First-principles data

According to r²SCAN, ordered In$_{0.5}$Ga$_{0.5}$N (I$\bar{4}$2d) has a calculated energy gap of 0.77 eV. In the lab, In0.5Ga0.5N (alloy, wurtzite, P63mc) shows a band gap of 1.75 eV (film, 295 K, optical absorption).

At the r2SCAN+rVV10 level, Hf3SiS8 (C2/m) shows a calculated energy gap of 1.50 eV.